beta-Y2Si2O7 in C2/m, temperature: 300 by DFT-r2SCAN => c-axis κ_lat at 300 K from first-principles Boltzmann transport (r²SCAN) 8.01 W/mK, ratio of lattice thermal conductivity to coefficient of linear thermal expansion at 300 K (r2SCAN) 4.82 MW/m; vs measured: thermal conductivity = 5.4 W/(m K) (295 K)
Ge4Te3Se in R3m, temperature: 300 by r2SCAN+rVV10 => c-axis κ_lat at 300 K from first-principles Boltzmann transport (r²SCAN) 1.18 W/mK
CaAs2O6 in P-31m, temperature: 300 by r2SCAN+rVV10 => c-axis κ_lat at 300 K from first-principles Boltzmann transport (r²SCAN) 8.85 W/mK
Fe2OsAl2Si3 in P-1, temperature: 300 by DFT-r2SCAN => c-axis κ_lat at 300 K from first-principles Boltzmann transport (r²SCAN) 8.41 W/mK